Q: What does PBE+D3(BJ) give for Pt3S2Se4 (C2/m)?
A: The cell parameter a is 6.408 Å, the lattice constant b is 11.10 Å and the c-axis lattice parameter is 4.868 Å.

Task: estimate the DFT-PBE result for chlorine replacing sulfur (Cl_S) (next to 1 Ta and 2 W) in a sheet of S4TaW (6.25% Cl doping) (remark: doubtful).
Answer: workfunction 5.72 eV

Q: What does DFT-PBE give for the (010) surface plane of LiNa2O6Rh3 (C2/m) (9.4 Å thick film)?
A: The workfunction is 3.58 eV.

Task: estimate the DFT-PBE result for the (100) surface plane of yttrium tantalate (P21) (15.3 Å thick film).
Answer: calculated minimum direct energy gap 2.923 eV
Experiment gives bulk YTaO4 (C2/c) a band gap of 5.0 eV (transmittance).

Task: estimate the r2SCAN+rVV10 result for the (110) surface plane of rutile titania (P42/mnm) (6.5 Å thick film).
Answer: E_vac − E_VBM 7.84 eV
In experiments on it, the ionisation energy is 7.67 eV (single crystal, (110) face, UPS work function plus XPS valence-band edge).

Task: estimate the DFT-PBEsol result for a neutral vacancy on the tellurium sublattice (V_Te) (next to 2 In and 1 Sb) in a sheet of InSbTe3 (cell size N_atoms = 20).
Answer: out-of-plane distance between the outermost atoms 7.232 Å, average nearest-neighbor outward relaxation at the defect site 0.147 Å and largest atomic shift in the host crystal 0.269 Å

Q: What does DFT-r2SCAN give for a neutral vacancy on the tungsten sublattice (V_W) in Se4TaW (P-6m2) (relative to the pure elements, supercell of 24 atoms) (remark: doubtful: it includes the strain energy of another functional's geometry)?
A: The E_f is 4.57 eV.

Q: What does DFT-PBE give for the (100) surface plane of theta-aluminum oxide (C2/m) (11.6 Å thick film)?
A: The E_vac − E_VBM is 6.94 eV.